According to HSE06, AgPS (Pnma) (+1.5% shear strain between [010] and [100]) has a calculated minimum direct band gap of 1.034 eV, a strain-induced change in total energy of 0.093 meV per atom and a tangential stress of 0.095 GPa.
According to r²SCAN+rVV10, C14H24Ge2 (C2/m) has a calculated minimum direct band gap of 4.867 eV.
At the LDA level, SnClI (Pnma, #62) (uniaxially strained by +1% along [010], zero transverse strain) shows a calculated minimum direct band gap of 2.337 eV.
At the revPBE0 level, GaAl4BAs6 (P3m1) shows a calculated minimum direct band gap of 1.618 eV.
At the r²SCAN+D4 level, B6P3AsSb2 (P3m1, #156) shows a calculated minimum direct band gap of 1.468 eV.
At the EV93 level, W3SSe5 (Cm, #8) shows a calculated minimum direct band gap of 1.631 eV.
At the HSE06 level, RaAg2SiS4 (I222, #23) (+2.4% [010]/[001] shear strain) shows a calculated minimum direct band gap of 2.733 eV, a hole effective mass (harmonic mean over directions) of 0.512 m0, a strain-induced change in total energy of 0.424 meV per atom and a tangential stress of 0.450 GPa.
At the r²SCAN+D3(BJ) level, Pt3NiS8 (R-3m, #166) (ε_biax = +2.4% in the (10-10) plane) shows a calculated minimum direct band gap of 0.456 eV.
According to PBEsol+D3, C18H14O2Se2 (P-1) (at 4 GPa) has a calculated minimum direct band gap of 0.824 eV.
According to PBEsol, CsCuGeF6 (P312, #149) has a calculated minimum direct band gap of 0.617 eV.
According to HSE06, Li3SbO4 (I4/mmm, #139) (lattice fixed to that of Li3UO4) has a calculated minimum direct band gap of 3.212 eV.
According to rSCAN, CuGaSiTe4 (I-4, #82) (lattice fixed to that of CuInSiTe4) has a calculated minimum direct band gap of 1.277 eV.
At the HSEsol level, Tl2ZnF4 (I4/mmm) (+1% biaxial strain in the (001) plane) shows a calculated minimum direct band gap of 4.847 eV and a median optical transition energy of 8.728 eV.
At the MN15 level, Cd5ZnS2Te4 (Cm, #8) shows a calculated minimum direct band gap of 2.319 eV.
According to PBEsol, CsMg2Cd2As3 (Pmmm, #47) (lattice fixed to that of CsMg2Zn2As3) has a calculated minimum direct band gap of 0.418 eV.
At the r²SCAN+D3(BJ) level, C4H4Cl2HgN2O (P21/c, #14) (pressurized to 3 GPa) shows a calculated minimum direct band gap of 3.251 eV.
At the PBEsol level, ordered Mg0.5Zn0.5MoN2 (P-3m1, #164) (uniaxially strained by -3.6% along [0001], zero transverse strain) shows a calculated minimum direct band gap of 1.892 eV.
At the LDA level, AgLuS2 (R-3m, #166) shows a calculated minimum direct band gap of 2.248 eV.
At the evGW0@PBEsol level, MoS2 (P-6m2, #187) (pressurized to 2 GPa) shows a calculated minimum direct band gap of 2.300 eV and a median optical transition energy of 4.859 eV.
According to HSE06, Sn3O4 (P21/c, #14) (+1.5% axial strain in the [001] direction) has a calculated minimum direct band gap of 2.811 eV.
According to DD-r²SCANH, Ta2O5 (C2/m, #12) (remark: doubtful: a label or description may not fit the structure that was computed) has a calculated minimum direct band gap of 5.913 eV. Experiment gives Ta2O5 (Amm2) a band gap of 4.0 eV (powder, diffuse reflectance).
At the HSE06+D3(BJ) level, Nb3VSe10 (Pm, #6) (ε_biax = +2% in the (001) plane) shows a calculated minimum direct band gap of 0.478 eV.
At the r²SCANh level, In2SnS5 (P1) shows a calculated minimum direct band gap of 2.529 eV.
According to HSE06, CaZrTi2O7 (C2, #5) has a calculated minimum direct band gap of 5.557 eV and a hole effective mass (harmonic mean over directions) of 2.100 m0.
According to HSE06, 87R-SiC (R3m, #160) (ε_biax = +0.8% in the (0001) plane) has a calculated minimum direct band gap of 4.099 eV, a strain-induced change in total energy of 2.546 meV per atom and a mean in-plane stress σ∥ (positive = tensile) of 4.881 GPa. In experiments on unstrained SiC (cubic, F-43m), the smallest direct gap is 6.0 eV (300 K).
According to TM, LiLuS2 (R-3m, #166) ((0001) plane strained biaxially by -4.5%, remaining dimensions unchanged) has a calculated minimum direct band gap of 2.697 eV.
According to SCAN, PdS6Br2 (P-1, #2) (-1% axial strain in the [001] direction) has a calculated minimum direct band gap of 1.287 eV.
According to HSE06, ordered In0.25Sc0.75N (Imm2, #44) has a calculated minimum direct band gap of 2.705 eV.
According to QSGW, GeSiO4 (Cmmm) (on the lattice of SnSiO4) has a calculated minimum direct band gap of 4.821 eV.
According to GW (G₀W₀@HSE06), MgBeZn4S6 (Cm, #8) (uniaxially strained by +2% along [100], zero transverse strain) has a calculated minimum direct band gap of 4.395 eV.
At the DD-r²SCANH level, In2HfSiO7 (Cm, #8) shows a calculated minimum direct band gap of 5.744 eV.
At the B3LYP level, Zn5HgSe3Te3 (P3m1, #156) shows a calculated minimum direct band gap of 1.444 eV.